hexagonal O6OsRb2Ta (#186) by r2SCAN → density 7.31 g/cm³, cohesive energy 5.55 eV/atom
Cs2RbYF6 (C2/c) by r2SCAN → density 3.81 g/cm³, energy above competing phases 18 meV/atom, cohesive energy 4.70 eV/atom
cubic BiCs3 (#225) by r2SCAN → net magnetic moment 0.0 μB per atom
orthorhombic Cu2GdPtZn2 (#44) by the free ion's multiplets → free f ion's effective moment at 300 K 7.9 μB
cubic CsF6PdTl (#216) by r2SCAN → density 5.61 g/cm³, energy above competing phases 66 meV/atom, cohesive energy 3.38 eV/atom
MoN2 (P63/mmc) by HSE06 → calculated least direct gap 1.58 eV
Cs2La3SbTe4 (R-3m) by r2SCAN+rVV10 → density 5.31 g/cm³, energy above competing phases 4 meV/atom, cohesive energy 4.41 eV/atom
orthorhombic F2OS (#62) by r2SCAN+D4 → formation energy -1.6 eV per atom
monoclinic Al2O5Si (#15) by PBE → volume 9 Å³ per atom [measured: Al2O5Si (P-1): volume = 9.19 Å³/atom (diffraction)]
wurtzstannite CdCu2GeS4 by PBE → net magnetic moment 0.0 μB per atom
orthorhombic BiCl4O4Sc3 (#35) by r2SCAN+rVV10 → net magnetic moment 0.0 μB per atom
rhombohedral AsF6K, compare: mixture by LDA → volume in LDA 12.55 Å³ per atom, formation energy in LDA -2.649 eV per atom [measured: volume = 14.17 Å³/atom (291 K, diffraction)]
orthorhombic ClCs5S2 (#19) by r2SCAN+rVV10 → density 4.01 g/cm³, energy above competing phases 27 meV/atom, cohesive energy 2.94 eV/atom
tetragonal CaGaRh2Si (#107) by r2SCAN+rVV10 → density 6.64 g/cm³, energy above competing phases -16 meV/atom, cohesive energy 5.26 eV/atom, states at Fermi level 0.38 per eV per atom
alpha-I2Zr (#11) by r2SCAN+rVV10 → formation energy -1.0 eV per atom [measured: I2Zr (phase not stated): formation enthalpy = -62 kcal/mol (298 K)]
orthorhombic Cs2Te3 (#36), start: r²SCAN by G0W0@r2SCAN → least direct gap by G0W0 from r2SCAN 1.50 eV, excess of the least direct gap over the band gap by G0W0 from r2SCAN 0.06 eV
tetragonal Ir2ScTa (#131) by PBE → net magnetic moment 0.0 μB per atom
monoclinic LiO4SrV (#14), compare: mixture by LDA against the same mixture → energy in LDA above the mixture of its competing phases 20 meV per atom
Na4Ca5Mn2Te9 (I4/mmm) by r2SCAN → largest atomic moment 4.18 μB, magnetisation 0.00 T, lead of parallel spins over the best other order -208 meV per magnetic atom
monoclinic Co3FeMn (#12) by r2SCAN → calculated band gap 0.0 eV
cubic Au3Bi4Gd3 (#220) by r2SCAN → calculated band gap 0.5 eV
orthorhombic CrLiO3V (#44) by r2SCAN → largest atomic moment 2.52 μB, magnetisation 0.11 T, size of the spin polarisation at Fermi level 19 %, lead of parallel spins over the best other order -191 meV per magnetic atom
Ca2TiTaO6 (P21/c) by r2SCAN → formation energy -3.3 eV per atom
tetragonal GaGePtRhU (#129) by r2SCAN → density 12.36 g/cm³, energy above competing phases -4 meV/atom, cohesive energy 5.48 eV/atom, states at Fermi level 0.57 per eV per atom